HSE gives Bi substituting for Sn (site 1 of 2) in Sn3SiO8 [Immm] (1 in 9) (remark: doubtful) a theoretical max. energy gap near E<sub>F</sub> of 1.343 eV.
HSE gives As<sub>N</sub> (next to 2 Ga and 2 In) in InGa<sub>4</sub>N<sub>5</sub> [Imm2, orthorhombic] (substituted fraction x = 1/15) a theoretical max. energy gap near E<sub>F</sub> of 1.206 eV and a theoretical energy gap between occupied and unoccupied states of 1.206 eV. In experiments on In0.20Ga0.80N (alloy, P63mc), the band gap is 2.4 eV (film, 298 K, n-type, corrected for Fermi energy using interpolated electron mass, resonant Raman scattering).
RS-DDH predicts that K on the Ti site in ilmenite NiTiO3 [R-3] (1 in every 8 substituted) (remark: not the ground state; doubtful) has a theoretical max. energy gap near E<sub>F</sub> of 1.405 eV.
HSE predicts that Ca3SiO5 [P63mc] has a theoretical max. energy gap near E<sub>F</sub> of 4.454 eV and a theoretical energy gap between occupied and unoccupied states of 4.454 eV.
GAM gives Se<sub>O</sub> (next to 4 Gd) in pyrochlore gadolinium stannate (substituted fraction x = 1/28) a theoretical max. energy gap near E<sub>F</sub> of 1.926 eV and a theoretical energy gap between occupied and unoccupied states of 1.926 eV. As measured, undoped Gd2Sn2O7 (Fd-3m) has a band gap of 4.9 eV (experimental value quoted from Pei et al.).
vdW-DF2 predicts that Ba<sub>2</sub>LaTaO<sub>6</sub> [R-3, rhombohedral] has a theoretical max. energy gap near E<sub>F</sub> of 3.533 eV and a theoretical energy gap between occupied and unoccupied states of 3.533 eV.
r²SCAN predicts that Li<sub>2</sub>PdBr<sub>6</sub> [P-31m, trigonal] has a theoretical max. energy gap near E<sub>F</sub> of 1.295 eV and a theoretical energy gap between occupied and unoccupied states of 1.295 eV.
M08-HX gives Ta<sub>Ga</sub> (site 2 of 2) in gamma-gallium selenide (substituted fraction x = 1/14) a theoretical max. energy gap near E<sub>F</sub> of 3.445 eV, a theoretical energy gap between occupied and unoccupied states of 3.445 eV, a net spin magnetic moment per cell of 2 Bohr magnetons and a maximum local spin moment of 1.266 Bohr magnetons. Measurements on undoped GaSe (R3m) find a band gap of 2.0 eV.